First-principles data

PBE run on PdNi2ZnSb4 in P2/m, -3% biaxial strain in the (100) plane finished: volume = 19.2 Å³ per atom
PBEsol run on Ni₂CoMn in Pmmm finished: volume = 10.7 Å³ per atom
PET-OMAD-S (machine-learned potential) run on hexagonal K₃Sb, P = 4.5 GPa finished: volume = 33.1 Å³ per atom [observed: K3Sb (P63/mmc) at ambient pressure: volume 42.02 Å³/atom (diffraction)]
MACE-MPA-0 (machine-learned potential) run on Pt8In2Te in P4/mmm finished: volume = 17.5 Å³ per atom
PBEsol run on Ru₂TaTi in Fm3̄m finished: volume = 14.8 Å³ per atom
LAK run on Al₃GaAs₃Sb in Ima2 finished: volume = 25.4 Å³ per atom
PET-MAD-S 1.6 (machine-learned potential) run on NbPF in Cmmm, uniaxial [010] strain of -2.4% finished: volume = 16.2 Å³ per atom
AM05 run on RbCsI₂ in P4/mmm finished: volume = 46.8 Å³ per atom
r2SCAN run on W₃Ta₂ in Fmmm finished: volume = 16.6 Å³ per atom
PET-MAD-S 1.6 (machine-learned potential) run on MgCd₃Se₃Te in P3m1 finished: volume = 29.9 Å³ per atom
PBEsol run on Sr2TiNbO6 in P4/mmm, +3% biaxial strain in the (001) plane finished: volume = 13.0 Å³ per atom
PBE+D3(BJ) run on Ga₄TeSe₂S in R3m finished: volume = 25.0 Å³ per atom
PBEsol run on GeSi₃O₈ in P4̄, under biaxial strain of +1.5% in the (001) plane finished: volume = 15.6 Å³ per atom
MACE-MPA-0 (machine-learned potential) run on FeCo9 in P-6m2, at 4.5 GPa finished: volume = 10.8 Å³ per atom
r2SCAN run on SiGe in I4̄m2, uniaxial [110] strain of +3% finished: volume = 21.8 Å³ per atom
MACE-MPA-0 (machine-learned potential) run on A15 IrTi₃ in Pm3̄n finished: volume = 15.4 Å³ per atom [observed: volume 15.71 Å³/atom (diffraction)]